Formula; Symmetry; Case; Method; Remark; Result; experiment
monoclinic Ni2 Pd1 Si4 Zr1; Pm, no. 6; -; DFT-PBE; -; electronic density of states near the Fermi level (within about 0.4 eV) 0.422 states/eV per atom; -
cubic Li1 O6 Rb1 Ta2; Fm-3m, no. 225; at p = 5 GPa; AM05; -; calculated bandgap 2.10 eV; -
Si2AsP; -; sheet, +2% biaxial strain in its plane; HSE06@PBE; -; calculated bandgap 2.32 eV; -
rhombohedral Li2 Nb1 O6 Ta1; R3, no. 146; under biaxial strain of -1% in the (0001) plane; DFT-PBEsol; -; mean atomic volume 10.4 Å³/atom; -
MgCr2S4; Fd-3m; on the lattice of CdCr2S4; DFT-r2SCAN; -; "average nearest-neighbor distance 2.447 angstrom; average nearest-neighbor distance at the 4-coordinate Mg site 2.458 angstrom"; -
trigonal Se2 V1; P-3m1, no. 164; -; r2SCAN+rVV10; -; "electronic density of states near the Fermi level (within about 0.2 eV) 0.432 states/eV per atom; mean magnitude of the group velocity on the Fermi surface 2.597 10⁵ m/s; spin polarization around the Fermi energy 49.59 %; maximum spin magnetic moment on a single atom 1.195 μ_B"; -
orthorhombic C1 N1 Ti2; Pmmn, no. 59; uniaxial strain ∥ [100]: +1.6%, transverse dimensions constant; DFT-PBEsol; -; calculated bandgap 0.00 eV; -
monoclinic Ge1 Si3; Cm, no. 8; uniaxial strain ∥ [100]: +1.5%; HSE06@PBE; -; calculated bandgap 1.02 eV; -
orthorhombic S3 Se1 W2; Pmm2, no. 25; uniaxial strain ∥ [001]: -1%; GFN1-xTB (tight binding); -; mean atomic volume 17.3 Å³/atom; -
monoclinic Cu3 In2 O6 Sc1; C2/m, no. 12; under biaxial strain of +0.8% in the (001) plane; DFT-PBEsol; -; mean atomic volume 13.5 Å³/atom; -
monoclinic Cd1 Mn1 O2; C2/m, no. 12; uniaxial strain ∥ [100]: -0.8%; DFT-PBE; -; "maximum spin magnetic moment on a single atom 4.359 μ_B; strain energy per atom 0.286 meV per atom; uniaxial normal stress (compression negative) -0.819 GPa"; -
tetragonal Ni1 Si2 Zr1; P4/mmm, no. 123; -; DFT-r2SCAN; -; "electronic density of states near the Fermi level (within about 0.2 eV) 0.444 states/eV per atom; mean magnitude of the group velocity on the Fermi surface 5.078 10⁵ m/s"; -
hexagonal Ga1 S1; P63mc, no. 186; under +2.25% shear between [1-100] and [11-20]; HSE06@PBE; -; calculated minimum direct energy gap 2.503 eV; unstrained Ga1 S1 (P63/mmc): smallest direct gap = 2.83 eV (single crystal, 298 K, peak position, possibly excitonic, reflection peak)
zinc-blende InP; F-43m; -0.75% uniaxial strain along [110]; HSE06@PBE; -; calculated minimum direct energy gap 1.312 eV; unstrained InP (zincblende, F-43m): band gap = 1.42 eV
cubic ReO3; Pm-3m, no. 221; uniaxial strain ∥ [001]: -1%; DFT-PBEsol; doubtful; electronic density of states near the Fermi level (within about 0.2 eV) 0.218 states/eV per atom; -
monoclinic As2 Ga5 P2 Sb1; Cm, no. 8; +2% (001) biaxial strain, out-of-plane dimension fixed; DFT-PBEsol; -; calculated bandgap 0.28 eV; -
NbF5; I4/m; -; PBE+D3(BJ); -; mean atomic volume 15.2 Å³/atom; NbF5 (C2/m): volume = 14.72 Å³/atom (diffraction)
cubic Cl6 K2 Ta1; Fm-3m, no. 225; uniaxial strain ∥ [110]: +1%; PET-MAD-S 1.6 (machine-learned potential); -; "strain energy per atom 0.199 meV per atom; uniaxial normal stress (compression negative) 0.224 GPa"; -
rhombohedral Fe2 La1 O6 Sb1; R32, no. 155; -; DFT-PBE; not the ground state; "crystal density 6.705 g/cm^3; average nearest-neighbor distance 2.049 angstrom; cell parameter a 5.519 angstrom; cell parameter along the c axis 13.19 angstrom; average nearest-neighbor distance at the 6-coordinate Fe site 1.979 angstrom"; -
tetragonal Hf3 O8 Ti1; P-4m2, no. 115; -; DFT-PBE; -; formation enthalpy -3.25 eV/atom; -
orthorhombic Mg1 O5 Zr2; Cmcm, no. 63; under biaxial strain of +1.5% in the (001) plane; DFT-PBEsol; -; "strain energy per atom 5.852 meV per atom; half-trace of the in-plane stress tensor (compression negative) 4.848 GPa"; -
wurtzite CdSe; -; uniaxial strain ∥ [0001]: -1%; PBEsol+D3(BJ); -; mean atomic volume 27.0 Å³/atom; unstrained CdSe (P63mc): volume = 28.05 Å³/atom (diffraction)
trigonal Ca1 Cd2 P2; P-3m1, no. 164; -; PET-OMAD-S (machine-learned potential); -; lowest optical-branch frequency at the BZ center (negative for an imaginary mode) 75.13 cm^-1; -
trigonal As2 O3; P-3m1, no. 164; -; HSE06@PBE; -; calculated bandgap 1.79 eV; As2 O3 (phase not stated): band gap = 4.0 eV
hexagonal Be1 Lu2 P2 S1; P-6m2, no. 187; -; DFT-r2SCAN; -; "cell parameter a 4.027 angstrom; cell parameter along the c axis 10.08 angstrom; crystal density 5.312 g/cm^3; average nearest-neighbor distance 2.358 angstrom"; -
Zn2SSe; P-4m2; +1% biaxial strain in the (001) plane; Stillinger-Weber (force field); -; mean atomic volume 21.7 Å³/atom; -
rhombohedral Li2 O6 W1 Zr1; R3, no. 146; -; DFT-r2SCAN; -; calculated minimum direct energy gap 3.648 eV; -
RuPbS4; Cmmm; at 2.5 GPa; DFT-PBE; -; electronic density of states near the Fermi level (within about 0.2 eV) 1.009 states/eV per atom; -
hexagonal C2 Si1 Sn1; P63mc, no. 186; uniaxial strain ∥ [0001]: -1.5%; B3LYP; -; calculated bandgap 2.62 eV; -
hexagonal N2 Si1 Zn1; P-6m2, no. 187; at p = 2 GPa; DFT (LDA); -; "electronic density of states near the Fermi level (within about 0.2 eV) 0.374 states/eV per atom; mean magnitude of the group velocity on the Fermi surface 3.546 10⁵ m/s"; -
Pd3Sn; Pmmn; on the lattice of Ag3Sn; DFT-PBE; -; electronic density of states near the Fermi level (within about 0.2 eV) 0.438 states/eV per atom; -
HfZrTaN3; P21/m; -; PET-OMat-S (machine-learned potential); -; formation enthalpy -1.53 eV/atom; -